{"formula": "rhombohedral BaSrNBr", "sg": "No. 160", "case": "uniaxially strained by +2.4% along [0001]", "xc": "DFT-LDA", "calculated E_gap [eV]": 1.55}
{"formula": "orthorhombic Na2PtO2", "sg": "No. 71", "case": "-1.2% equibiaxial strain in (001)", "xc": "DFT-LDA", "average volume per atom [Å^3/atom]": 12.7, "experiment": "unstrained Na2PtO2 (Immm): volume = 13.71 Å³/atom (diffraction)"}
{"formula": "trigonal RuNi", "sg": "No. 156", "xc": "DFT (PBEsol)", "DOS within ~0.2 eV of E_F [states/eV per atom]": 1.365}
{"formula": "Fe3CoB4", "sg": "C222", "xc": "PET-OMat-S (machine-learned potential)", "E_f [eV atom⁻¹]": -0.36}
{"formula": "monoclinic PdFe3", "sg": "No. 12", "xc": "PW91", "remark": "not the ground state", "magnetization M [Bohr magnetons per atom]": 0.00}
{"formula": "cubic BaSrZr2O6", "sg": "No. 225", "xc": "DFT (PBE)", "calculated E_gap [eV]": 3.31}
{"formula": "Pb6SSe3Te2", "sg": "Pm", "case": "+3% uniaxial strain along [001], other dimensions held", "xc": "DFT (PBEsol)", "remark": "doubtful: the gap is so narrow that the bands may be inverted", "harmonic mean of the directional hole effective masses [m_e]": 0.131}
{"formula": "trigonal In4Te2SeS", "sg": "No. 156", "case": "-0.5% equibiaxial strain in (0001)", "xc": "PBE+D3(BJ)", "cell length a [Å]": 4.117, "lattice constant c [Å]": 16.81, "theoretical density [g/cm3]": 5.554, "average nearest-neighbor distance ⟨d_NN⟩ [Å]": 2.716, "shortest Te–neighbor distance in the first coordination shell [Å]": 2.803, "largest Te–ligand distance in the first coordination shell [Å]": 2.807}
{"formula": "tetragonal SnSi11", "sg": "No. 115", "xc": "GFN1-xTB (tight binding)", "remark": "doubtful: the gap is so narrow that the bands may be inverted", "harmonic mean of the directional hole effective masses [m_e]": 0.267}
{"formula": "NbMo3Se4Te4", "sg": "P3m1", "xc": "PBE+D3(BJ)", "remark": "doubtful", "DOS within ~0.4 eV of E_F [states/eV per atom]": 0.290}
{"formula": "hexagonal NbMoN2", "sg": "No. 174", "xc": "PET-OMat-S (machine-learned potential)", "remark": "without LO-TO splitting", "highest Γ-point phonon frequency [cm-1]": 655}
{"formula": "monoclinic Mo3CrCN3", "sg": "No. 6", "case": "P = 1.5 GPa", "xc": "SCAN", "average volume per atom [Å^3/atom]": 9.6}
{"formula": "hexagonal LaIr3Si2", "sg": "No. 191", "case": "P = 5 GPa", "xc": "DFT (r2SCAN)", "calculated E_gap [eV]": 0.00}
{"formula": "rhombohedral TlBiS2", "sg": "No. 166", "xc": "DFT (r2SCAN)", "average volume per atom [Å^3/atom]": 27.3, "experiment": "volume = 26.59 Å³/atom (295 K, diffraction)"}
{"formula": "orthorhombic Pd2FeCo", "sg": "No. 25", "xc": "RPBE", "magnetization M [Bohr magnetons per atom]": 1.35}
{"formula": "tetragonal CuPt", "sg": "No. 123", "xc": "EAM (force field)", "energy relative to the CuPt-type phase [meV/atom]": -3.70}
{"formula": "orthorhombic ZrGe3O8", "sg": "No. 21", "case": "-3% equibiaxial strain in (100)", "xc": "HSE06@PBE", "calculated lowest direct bandgap [eV]": 4.475}
{"formula": "orthorhombic RuCoMnNi", "sg": "No. 47", "xc": "DFT (PBEsol)", "DOS within ~0.2 eV of E_F [states/eV per atom]": 1.540, "average band velocity magnitude at E_F [10⁵ m/s]": 2.262, "spin polarization ratio near the Fermi energy [%]": 33.84, "highest spin moment of any atom [Bohr magnetons]": 2.465}
{"formula": "monoclinic PtPdNi2Si4", "sg": "No. 6", "xc": "DFT (PBE)", "shortest Si–neighbor distance in the first coordination shell [Å]": 2.287, "largest Si–ligand distance in the first coordination shell [Å]": 2.632}
{"formula": "tetragonal Hg2STe", "sg": "No. 123", "xc": "PBEsol+U", "DOS within ~0.2 eV of E_F [states/eV per atom]": 0.477, "average band velocity magnitude at E_F [10⁵ m/s]": 6.797}
{"formula": "HgZn5S6", "sg": "Pm", "xc": "DFT (r2SCAN)", "E_f [eV atom⁻¹]": -0.84}
{"formula": "monoclinic CoPtSi2", "sg": "No. 4", "case": "-3% equibiaxial strain in (001)", "xc": "DFT (PBE)", "DOS within ~0.2 eV of E_F [states/eV per atom]": 0.404, "strain energy per atom [meV/atom]": 8.327, "average in-plane stress (σ_xx + σ_yy)/2 (tensile > 0) [GPa]": -1.991}
{"formula": "Sb2O3", "sg": "Pccn", "case": "+4.5% biaxial strain in the (001) plane", "xc": "DFT (PBEsol)", "harmonic mean of the directional hole effective masses [m_e]": 1.154, "average in-plane stress (σ_xx + σ_yy)/2 (tensile > 0) [GPa]": 2.666}
{"formula": "trigonal MnSnN2", "sg": "No. 156", "case": "-1.5% equibiaxial strain in (0001)", "xc": "DFT-LDA", "calculated E_gap [eV]": 0.00}